Computed values

Task: estimate the HSE06 result for trigonal CaH₂O₂ [P3̄m1].
Answer: calculated VBM–CBM gap 6.01 eV

Q: What does PBE+D3(BJ) give for monoclinic ordered W₀.₅Mo₀.₅S₂ [Pm]?
A: The calculated VBM–CBM gap is 0.84 eV.
Experimentally, W0.5Mo0.5S2 (alloy, P63/mmc) has a band gap of 1.4 eV (photoluminescence at ambient conditions).

Q: What does PBEsol give for orthorhombic CrMoO₆ [Imma] (under 4.5 GPa)?
A: The calculated VBM–CBM gap is 0.00 eV.

Task: estimate the HSE06@PBE result for h-BN.
Answer: calculated VBM–CBM gap 4.81 eV
Experimentally, it has a band gap of 6.4 eV (hexagonal, approximate).

Q: What does r2SCAN give for monoclinic GaAlO3 [C2/m]?
A: The calculated VBM–CBM gap is 4.12 eV.
As measured, GaAlO3 (alloy, R-3c) has a band gap of 6.45 eV (film, XPS energy-loss onset).

Task: estimate the PBE0@PBE result for monoclinic ordered Ta₁.₅Nb₀.₅O₅ [Pm].
Answer: calculated VBM–CBM gap 5.46 eV

Q: What does r2SCAN+D3(BJ) give for cubic ZnTe [F4̄3m] (-2% (110) biaxial strain)?
A: The calculated VBM–CBM gap is 1.95 eV.
When unstrained ZnTe (zinc blende, F-43m) is measured, the band gap is 2.25 eV.

Q: What does HSE06@PBE give for tetragonal Li₂ClF [P4/mmm]?
A: The calculated VBM–CBM gap is 7.92 eV.

Q: What does r2SCAN+D4 give for orthorhombic ordered Mg₀.₅Zn₀.₅O [Pmc2₁]?
A: The calculated VBM–CBM gap is 2.54 eV.
As measured, Mg0.5Zn0.5O (alloy, P63mc) has a band gap of 4.5 eV (film).

Task: estimate the HSE06@PBE result for tetragonal ordered Ba₃Si₀.₅Ge₀.₅O₅ [I4̄2m].
Answer: calculated VBM–CBM gap 4.93 eV

Q: What does SCAN give for Ge7Si [P3m1]?
A: The calculated VBM–CBM gap is 0.27 eV.

Task: estimate the RPBE result for hexagonal AuCuSn₂ [P6̄m2].
Answer: calculated VBM–CBM gap 0.00 eV